With r2SCAN, we obtain for Zn3In2O6 [P21/m] a magnetization M of 0.00 μB per atom.
Calculations on Hf3Tl2C2 [P-3m1] with r2SCAN yield a modulus of rigidity (G) of 69 GPa and a modulus of elasticity of 175 GPa.
With r2SCAN, we obtain for Nb4KO4N [P4/mmm] a V/N of 13.5 Å³/atom.
With PBEsol, we obtain for Sc6Hf21C25 [R-3m] a ΔH_f of -0.84 eV/atom.
Measurements on NiTiSb (F-43m) find a volume of 16.92 Å³/atom (diffraction). With r2SCAN, we obtain for half-Heusler NiTiSb a V/N of 17.3 Å³/atom.
With r2SCAN, we obtain for Al4NiFe3 [Pmma] a K_0 of 151 GPa.
Calculations on CuSiO3 [P2/m] with r²SCAN+U+rVV10 yield a K_0 of 39 GPa.
Calculations on NaGdTiO4 [Pbcm] with r2SCAN yield a ΔH_f of -3.22 eV/atom.
With r2SCAN, we obtain for NiSi3P4 [I-42m] a modulus of rigidity (G) of 70 GPa and a modulus of elasticity of 176 GPa.
Calculations on Ti3O3N2 [Immm] with HSE06 yield a computed bandgap energy of 1.91 eV.
Calculations on CoTa2F12·2H2O [P1] with r²SCAN+rVV10 yield a ΔH_f of -2.63 eV/atom.
Calculations on Au2Ta5TiHf2 [Pmma] with PBEsol yield a magnetization M of 0.00 μB per atom.